compound & space group & system & theory & atomic volume [Å³ per atom] & experimental value \\
\hline
ZrCo3B2 & P6/mmm & - & r2SCAN & 10.1 & volume = 10.39 Å³/atom (diffraction) \\
CaBePF & P4/nmm & - & r2SCAN & 14.6 & - \\
VTeI & F-43m & - & r2SCAN & 29.7 & - \\
Cr2O4F & C2/c & - & PBE & 13.6 & - \\
NbV3O4 & P2 & - & r2SCAN+U & 10.3 & - \\
Cs2AgTaS4 & Fddd & - & PBE & 34.2 & volume = 32.40 Å³/atom (diffraction) \\
AgRuF6 & P42/mcm & - & r2SCAN+rVV10 & 13.4 & - \\
ScNiGa & Pnma & - & r2SCAN & 15.5 & - \\
Cd(OH)Cl·2H2O & P1 & - & r2SCAN+rVV10 & 10.5 & - \\
Bi2Th3O7Se2 & R-3m & - & r2SCAN+rVV10 & 17.8 & - \\
Hf4H7 & P-42m & spin-unpolarized & r2SCAN & 9.3 & - \\
BiSb & Pnma & - & r2SCAN+D4 & 33.1 & - \\
CuHg2Te2I & Cmc21 & - & r2SCAN+rVV10 & 32.4 & - \\
CsCu3O2 & P-3m1 & - & PBE & 22.4 & volume = 21.65 Å³/atom (diffraction) \\
LuPt2Al & Fm-3m & - & PBE & 17.6 & - \\
V2CP MAX phase & - & - & r2SCAN & 11.0 & - \\